compound  symmetry  case  functional  result  measured
beta-GaSe  P6_3/mmc  -  DFT (PBE)  calculated band gap 1.34 eV  band gap = 1.94 eV (photoconductivity onset)
hexagonal YNi2Al3  P6/mmm  spin polarization neglected  DFT (PBE)  heat of formation -0.64 eV per atom  -